First-principles data

Task: estimate the r2SCAN+D3(BJ) result for Pt3TaSe8 (space group C2/m, #12) (at 8 GPa).
Answer: average volume per atom 19.2 Å³ per atom

Task: estimate the MS1 result for Zn7Cu (space group R-3m, #166).
Answer: computed band gap Eg 0.00 eV

Task: estimate the GGA-PBEsol result for TbTlS2 (space group R-3m).
Answer: computed band gap Eg 0.15 eV

Task: estimate the r²SCAN result for BiCd2AcO6 (space group R3, #146) ((0001) biaxial strain, ε = -2.4%).
Answer: average volume per atom 15.1 Å³ per atom

Q: What does rVV10 give for C5H13Cl3N2Zn (space group P2_1, #4) (at 2 GPa)?
A: The me* is 1.26 mₑ.

Task: estimate the r²SCAN result for NiCrW (space group Imma, #74).
Answer: average volume per atom 12.4 Å³ per atom

Task: estimate the HSE result for SrAgAl3Ga3 (space group P4mm) (-1% biaxial strain in the (100) plane).
Answer: energy relative to the unstrained structure 1.475 meV per atom and average in-plane stress (σxx + σyy)/2 (tensile > 0) -1.142 GPa

Q: What does HSE give for HfSeI2 (space group R3m, #160)?
A: The computed band gap Eg is 2.43 eV.

Q: What does PBEsol+SOC give for SnCo2Mg2 (space group P4/mbm, #127)?
A: The computed band gap Eg is 0.00 eV.

Q: What does Stillinger-Weber (force field) give for ZnCd7SeTe7 (space group R3m, #160) ((0001) biaxial strain, ε = +1%)?
A: The average volume per atom is 32.8 Å³ per atom.

Q: What does GGA-PBEsol give for diiron boride (Fe2B) (space group I4/mcm, #140) (at 1.5 GPa)?
A: The average volume per atom is 8.6 Å³ per atom.
Experimentally, Fe2B (I4/mcm) at ambient pressure has a volume of 9.24 Å³/atom (diffraction).

Q: What does r²SCAN give for germanium (Ge) (space group P4_32_12, #96) ((100) biaxial strain, ε = +3%)?
A: The absorption edge at α = 10 μm⁻¹ is 1.267 eV, the R(589 nm) is 58.74 %, the refractive index n (λ = 589 nm) is 5.710, the imaginary part of the refractive index at 589 nm is 3.213, the refractive index n (λ = 193 nm) is 0.882 and the imaginary part of the refractive index at 193 nm is 2.436.
Measurements on unstrained Ge (diamond, Fd-3m) find a refractive index of 4.02 (298 K).

Q: What does rigid-ion Morse (force field) give for Zn3Sr2BaO6 (space group C2, #5)?
A: The wavenumber of the lowest-lying optical phonon at the Brillouin zone centre (negative if imaginary) is 73.95 1/cm.

Q: What does PBEsol+DMFT give for CrB2 (space group R-3m) (-2.4% biaxial strain in the (10-10) plane)?
A: The maximum long-time d-shell magnetic moment in the paramagnetic phase is 0.156 μ_B, the largest equal-time local magnetic moment of any d shell is 1.838 μ_B and the quasiparticle mass renormalization is 1.196.

Task: estimate the r²SCAN result for La2BaO2 (space group I4/mmm, #139) (remark: doubtful: the average over energy may be far from the value at the Fermi level itself, and can even change the other way).
Answer: density of states N(E) averaged over approximately EF ± 0.2 eV 0.873 states/eV per atom

Task: estimate the MACE-MPA-0 (machine-learned potential) result for TaLaN2O (space group Fmmm, #69).
Answer: heat of formation -2.04 eV/atom

Task: estimate the GGA-PBEsol result for Cr3WV4N4 (space group Amm2, #38).
Answer: density of states N(E) averaged over approximately EF ± 0.4 eV 0.530 states/eV per atom, Hill-averaged shear modulus GH 173.4 GPa, aggregate Young's modulus Y (VRH) 439.0 GPa, Voigt-Reuss-Hill Poisson ratio ν_VRH 0.265, polycrystalline longitudinal elastic wave velocity vl 8.011 km s⁻¹ and transverse sound velocity vt of the polycrystalline aggregate 4.527 km s⁻¹

Q: What does GGA-PBEsol give for Cs2SnF6 (space group Fm-3m)?
A: The mass density is 4.376 g/cc, the average nearest-neighbor distance is 2.265 angstrom, the a-axis length is 9.113 angstrom and the mean bond length between the Sn site and its 6 nearest neighbours is 1.989 angstrom.

Q: What does r²SCAN give for Hf4Co2NiPd (space group Pmm2)?
A: The computed band gap Eg is 0.00 eV.

Task: estimate the rVV10 result for C18H10Te4 (space group P-1, #2).
Answer: average volume per atom 12.9 Å³ per atom

Q: What does PBE+U give for HgFe4Mn3O12 (space group C2/m, #12)?
A: The average volume per atom is 10.7 Å³ per atom.

Task: estimate the GGA-PBEsol result for TiSi (space group Cmmm).
Answer: average volume per atom 14.1 Å³ per atom

Q: What does HSE give for Al2GeSe (space group I-42d, #122)?
A: The heat of formation is -0.43 eV/atom.

Q: What does LDA give for ZnMgS2 (space group P3m1, #156)?
A: The harmonic mean of the directional hole effective masses is 0.494 mₑ.